Simulation summary

As measured, C8H24Al2N2 (P21/c) has a volume of 9.71 Å³/atom (293 K, diffraction). When C$_8$H$_{24}$Al$_2$N$_2$ [P2$_1$/c, #14] is calculated with vdW-DF3-opt1, the atomic volume is 9 Å3/atom.
We ran HSE06+D3(BJ) on Zr$_3$Se$_2$Te$_4$ [P$\bar{3}$m1, #164] and found that its atomic volume is 26 Å3/atom.
We ran DFT-PBEsol on CoIn$_8$ [P$\bar{6}$2m, #189] (+1.5% (0001) biaxial strain) and found that its atomic volume is 23 Å3/atom.
We ran DFT (LDA) on RuB [P-6m2] (at 3 GPa) and found that its atomic volume is 10 Å3/atom.
When SiSb$_2$Te$_4$ [R$\bar{3}$m, #166] (20% unlike-species pairs, R$\bar{3}$m ordering) is calculated with rev-vdW-DF2, the atomic volume is 30 Å3/atom.
When Ca2TiBiO6 [R3] is calculated with DFT-PBEsol, the atomic volume is 13 Å3/atom.
We ran DFT-PBEsol on CrC [I4$_1$/amd, #141] (remark: doubtful: the cell's symmetry or starting geometry may have kept it from a lower structure) and found that its atomic volume is 8 Å3/atom.
We ran DFT-PBEsol on LuFeGe$_2$ [Cmcm, #63] (-1.5% (001) biaxial strain) and found that its atomic volume is 17 Å3/atom.
When In$_2$AlP$_2$As [Cm, #8] is calculated with DFT-HSE06, the atomic volume is 25 Å3/atom.
We ran PET-OMAD-S (machine-learned potential) on AgAlHfSe$_4$ [I$\bar{4}$, #82] and found that its atomic volume is 27 Å3/atom.
When Hf3Fe [Cmcm] (+3% biaxial strain in the (001) plane) is calculated with DFT-r2SCAN, the atomic volume is 20 Å3/atom.
We ran PET-MAD-S 1.6 (machine-learned potential) on Cu$_4$Ga$_2$N [I4$_1$/amd, #141] (remark: doubtful: it relaxed to a cell whose proportions differ from the given one's by over 8%) and found that its atomic volume is 12 Å3/atom.
When Pb$_4$AsSbBr$_2$ [P2/m, #10] is calculated with DFT-r2SCAN, the atomic volume is 32 Å3/atom.
We ran DFT-r2SCAN on Ba$_6$Mo$_3$O$_{14}$ [P3, #143] and found that its atomic volume is 18 Å3/atom.
We ran DFT-PBEsol on SnSi$_2$O$_4$ [Pmc2$_1$, #26] and found that its atomic volume is 11 Å3/atom.
When In3AlSb2As2 [P3m1] is calculated with optB86b-vdW, the atomic volume is 31 Å3/atom.